Simulation summary

With MACE-MPA-0 (machine-learned potential), we obtain for hexagonal SnGaSr (P6₃/mmc, hexagonal) a V/N of 28 Å³/atom. Experimentally, SnGaSr (P63/mmc) has a volume of 27.91 Å³/atom (diffraction).
With GGA-PBE, we obtain for cubic Hf₃GeO₈ (P-43m, cubic) (+1% biaxial strain in the (111) plane) a V/N of 11 Å³/atom.
With GGA-PBEsol, we obtain for hexagonal InAsS₂ (P-6m2, hexagonal) a V/N of 22 Å³/atom.
With MACE-MPA-0 (machine-learned potential), we obtain for Fe4Pd (Fmmm) a V/N of 13 Å³/atom.